First-principles data

When Cs4KNiO4 [P21/c] is calculated with r²SCAN+U, the V/N is 25.9 Å^3/atom.
When LiAlSi [F-43m] is calculated with r2SCAN meta-GGA, the V/N is 17.3 Å^3/atom. Experiment gives it a volume of 17.38 Å³/atom (diffraction).
We ran r²SCAN+rVV10 on Ag2HgZn2 [I4/mmm] and found that its V/N is 16.5 Å^3/atom.
We ran r²SCAN+rVV10 on SnAs [Pnnm] and found that its V/N is 25.7 Å^3/atom.
We ran r²SCAN+rVV10 on CdIn4Al2As4Se4 [I-4m2] and found that its V/N is 27.4 Å^3/atom.
We ran r²SCAN+rVV10 on Sr2HfTe4 [Pbam] and found that its V/N is 34.6 Å^3/atom.
When HfTa9Nb2C6 [P31m] is calculated with r2SCAN meta-GGA, the V/N is 14.0 Å^3/atom.
When Pt5P5HS5Cl2 [Cc] is calculated with r2SCAN meta-GGA, the V/N is 20.7 Å^3/atom.
When Ge3N4 [R-3m] is calculated with HSE06+D3, the V/N is 10.7 Å^3/atom.
When Sc3Ru4Sn [Im-3m] is calculated with r2SCAN meta-GGA, the V/N is 16.2 Å^3/atom.
When Sn2As [P-3m1] is calculated with r²SCAN+rVV10, the V/N is 25.4 Å^3/atom.
When CsLuW2O8 [P-3m1] is calculated with r2SCAN meta-GGA, the V/N is 21.0 Å^3/atom. As measured, CsLuW2O8 (P2/c) has a volume of 14.43 Å³/atom (diffraction).
We ran r²SCAN+U on LiZnVO4 [R-3] and found that its V/N is 13.0 Å^3/atom.
We ran r²SCAN+rVV10 on Tb5BS4 [I4/m] and found that its V/N is 20.9 Å^3/atom.
When Cs2SnBr2F4 [I4/mmm] is calculated with r2SCAN meta-GGA, the V/N is 25.9 Å^3/atom.
When Co3PtAl4 [P4/mmm] is calculated with r2SCAN meta-GGA, the V/N is 12.2 Å^3/atom.
We ran r²SCAN+rVV10 on Cs4Te3SeS2 [P-1] and found that its V/N is 38.7 Å^3/atom.
We ran r²SCAN+U on CrF3 [Cmcm] and found that its V/N is 13.8 Å^3/atom.
We ran r²SCAN+U on BeMnO2 [I-42d] and found that its V/N is 9.5 Å^3/atom.
We ran r²SCAN0 on CsPr2LuRe2O12 [R-3] and found that its V/N is 18.6 Å^3/atom.
We ran HSE06 hybrid DFT on Sc4In2O9 [P-3c1] and found that its V/N is 12.0 Å^3/atom.
We ran GGA-PBEsol on Y3SnB [Pm-3m] and found that its V/N is 24.4 Å^3/atom.
When LiVS2 [P31m] is calculated with r²SCAN+rVV10, the V/N is 15.5 Å^3/atom. Experiment gives LiVS2 (P-3m1) a volume of 15.19 Å³/atom (diffraction).
We ran r²SCAN+D4 on Y3N2 [R-3m] and found that its V/N is 18.4 Å^3/atom.
When Ag2Mg2CdSe4 [R-3m] is calculated with r²SCAN+rVV10, the V/N is 21.1 Å^3/atom.
When Ti2AsSe [P63/mmc] is calculated with r²SCAN+rVV10, the V/N is 17.6 Å^3/atom.
When Be2Ge2As3P [C2] is calculated with r2SCAN meta-GGA, the V/N is 19.2 Å^3/atom.
We ran r2SCAN meta-GGA on Fe2Ga [P6222] and found that its V/N is 12.5 Å^3/atom.
When Ba4Bi2S [Pbam] is calculated with r²SCAN+rVV10, the V/N is 43.7 Å^3/atom.
When RbB4N4 [P-3m1] is calculated with r²SCAN+rVV10, the V/N is 18.1 Å^3/atom.
We ran r2SCAN meta-GGA on Cu2CdSiSe2S2 [C2] and found that its V/N is 20.6 Å^3/atom.
We ran r2SCAN meta-GGA on Co3NiB2 [Pma2] and found that its V/N is 8.6 Å^3/atom.